First-principles data

With PBEsol, we obtain for Zr6Cr3CuIr2 [Cmmm] a cell volume per atom of 16.7 A^3/atom.
With r2SCAN, we obtain for rhombohedral LaAlO3 [R-3c] a cell volume per atom of 10.9 A^3/atom. In experiments on it, the volume is 10.85 Å³/atom (diffraction).
With PBEsol, we obtain for Rh2B3 [P6_3/mmc] a cell volume per atom of 9.6 A^3/atom.
With r2SCAN, we obtain for ZrCdGeO5 [C2/c] a cell volume per atom of 14.2 A^3/atom.
With MS2, we obtain for CdSr4 [Pm-3m] a cell volume per atom of 53.1 A^3/atom.
Calculations on PdTl2F3Br [Amm2] with r2SCAN0 yield a cell volume per atom of 22.3 A^3/atom.
With r2SCAN, we obtain for ordered In1.5Al0.5P [Ibam] a cell volume per atom of 23.8 A^3/atom.
With HSE06, we obtain for Hf3TaBi2P2 [P3m1] a cell volume per atom of 20.6 A^3/atom.
Calculations on CdCu2GeTe4 [I-42m] with MACE-MPA-0 (machine-learned potential) yield a cell volume per atom of 29.9 A^3/atom.
Calculations on Nb2TaC2 [C2/m] with r2SCAN yield a cell volume per atom of 12.9 A^3/atom.
With PET-OMAD-S (machine-learned potential), we obtain for WN2 [P-6m2] ((10-10) biaxial strain, ε = +2.4%) a cell volume per atom of 9.7 A^3/atom. When unstrained WN2 (R-3m) is measured, the volume is 13.18 Å³/atom (diffraction).
With MACE-MPA-0+D3(BJ) (machine-learned potential), we obtain for ZnPSe2S [P-1] a cell volume per atom of 21.6 A^3/atom.
Calculations on Sn2Cu2Y2Se5S [P1] with r2SCAN yield a cell volume per atom of 24.3 A^3/atom.
Calculations on Al4InP4Sb [R3m] with r2SCAN yield a cell volume per atom of 23.2 A^3/atom.
With LDA, we obtain for Hg2Zn2SeTe3 [P3m1] ((10-10) biaxial strain, ε = -2.4%) a cell volume per atom of 28.5 A^3/atom.
Calculations on In4PtAgCa2 [Amm2] with HSE06 yield a cell volume per atom of 23.5 A^3/atom.
Calculations on AgCuZr [P4/nmm] with PBEsol yield a cell volume per atom of 16.8 A^3/atom.
With PET-MAD-S 1.6 (machine-learned potential), we obtain for AgMgP [P4/nmm] a cell volume per atom of 17.6 A^3/atom.
Calculations on Ta2La4Na2S11O [P1] with PET-OMat-S (machine-learned potential) yield a cell volume per atom of 23.0 A^3/atom.
Calculations on TiAgCuFr2S4 [C222] (+1% uniaxial deformation along [010]) with PBEsol yield a cell volume per atom of 26.1 A^3/atom.
With optB86b-vdW+U, we obtain for ZnCs2GeCl6 [Fm-3m] a cell volume per atom of 26.7 A^3/atom.
With SevenNet-l3i5 (machine-learned potential), we obtain for VLiNaKTe4 [I-4] a cell volume per atom of 33.0 A^3/atom.
With rVV10, we obtain for Sn3TeS2Se3 [P3m1] a cell volume per atom of 26.8 A^3/atom.
With rev-vdW-DF2, we obtain for Pt2La2IBr [C2/m] a cell volume per atom of 31.7 A^3/atom.